Simulation summary

Zr8Ru3Pd (P4/mmm, no. 123) | r2SCAN (remark: without LO-TO splitting) | top zone-centre optical mode: 242 cm^-1
gray arsenic (R-3m, no. 166) | LDA (remark: without LO-TO splitting) | top zone-centre optical mode: 237 cm^-1 [measured: highest zone-centre phonon = 257 cm⁻¹ (A1g mode, crystalline arsenic, Raman)]
Mn2FeGa (F-43m, no. 216) | PET-OMat-S (machine-learned potential) (remark: without LO-TO splitting) | top zone-centre optical mode: 264 cm^-1
TaMoCr2C2 (Pm, no. 6) | HSE06 (remark: without LO-TO splitting) | top zone-centre optical mode: 774 cm^-1
zinc tin trioxide (Amm2, no. 38) | SOGGA (remark: without LO-TO splitting) | top zone-centre optical mode: 719 cm^-1
WRu2Zn (P4/mmm) | PET-OMat-S (machine-learned potential) (remark: without LO-TO splitting) | top zone-centre optical mode: 209 cm^-1
β-InSe (P63/mmc), +2% uniaxial strain along [0001], other dimensions held | LDA (remark: without LO-TO splitting) | top zone-centre optical mode: 234 cm^-1 [measured: unstrained InSe (P63/mmc): highest zone-centre phonon = 227 cm⁻¹ (micro-Raman at room temperature)]
Nb2Mo5Co (Pmmm, no. 47) | PBEsol (remark: without LO-TO splitting) | top zone-centre optical mode: 268 cm^-1
RbMgIrCl6 (P312) | PET-MAD-S 1.6 (machine-learned potential) (remark: without LO-TO splitting) | top zone-centre optical mode: 315 cm^-1
312 MAX phase Hf3SnC2 | PET-MAD-S 1.6 (machine-learned potential) (remark: without LO-TO splitting) | top zone-centre optical mode: 585 cm^-1
WTlCl6 (F-43m) | PET-MAD-S 1.6 (machine-learned potential) (remark: without LO-TO splitting) | top zone-centre optical mode: 377 cm^-1
BaAuPdGe2 (I-4m2, no. 119) | SevenNet-0 (machine-learned potential) (remark: without LO-TO splitting) | top zone-centre optical mode: 151 cm^-1
Ga2B3NP4 (R3m) | MACE-MPA-0 (machine-learned potential) (remark: doubtful: it relaxed to a cell whose proportions differ from the given one's by over 8%; without LO-TO splitting) | top zone-centre optical mode: 838 cm^-1
In3Ga2NAs4 (Cm, no. 8) | PET-OMAD-S (machine-learned potential) (remark: without LO-TO splitting) | top zone-centre optical mode: 532 cm^-1
H5PCl2 (Imm2, no. 44) | PBEsol+D3 (remark: without LO-TO splitting) | top zone-centre optical mode: 2245 cm^-1
SrIn3 (Pm-3m, no. 221) | WC (remark: without LO-TO splitting) | top zone-centre optical mode: 141 cm^-1
C4H11NO2Te (Pmn2_1, no. 31) | rVV10 (remark: without LO-TO splitting) | top zone-centre optical mode: 3187 cm^-1
ScPt5Sb (P4/mmm) | PET-MAD-S 1.6 (machine-learned potential) (remark: without LO-TO splitting) | top zone-centre optical mode: 246 cm^-1
Sc4CGa2 (I4/mmm, no. 139) | PBEsol (remark: without LO-TO splitting) | top zone-centre optical mode: 557 cm^-1
ordered Cs0.75K0.25O2 (C2, no. 5) | r2SCAN (remark: without LO-TO splitting) | top zone-centre optical mode: 1205 cm^-1
LiCa4TaNb2O12 (I4/mmm, no. 139) | MACE-MPA-0 (machine-learned potential) (remark: without LO-TO splitting) | top zone-centre optical mode: 889 cm^-1
TaRu4Al3 (P4/mmm, no. 123) | PET-OMAD-S (machine-learned potential) (remark: without LO-TO splitting) | top zone-centre optical mode: 341 cm^-1
WRh2Ga (I4/mmm, no. 139) | MACE-MPA-0 (machine-learned potential) (remark: without LO-TO splitting) | top zone-centre optical mode: 205 cm^-1
Sr2Ca3Ir2 (C2/m, no. 12) | PBEsol (remark: without LO-TO splitting) | top zone-centre optical mode: 228 cm^-1